First-principles data

| Crystal | Space group | Case | Theory | Average volume per atom [Å³ per atom] | measured |
|---|---|---|---|---|---|
| rock-salt ScN | Fm-3m | - | WC | 11.2 | volume = 11.39 Å³/atom (diffraction) |
| orthorhombic Cd1 Mn1 S3 Zn1 | Imm2, no. 44 | ε_biax = -0.75% in the (001) plane | PBEsol | 21.0 | - |
| orthorhombic sodium fluoborate | - | ε_biax = -0.5% in the (100) plane | RPBE | 13.2 | unstrained NaBF4 (Cmcm): volume = 12.11 Å³/atom (diffraction) |
| tetragonal Al1 B1 N2 | P-4m2, no. 115 | ε_biax = +1% in the (110) plane | PBE | 8.3 | - |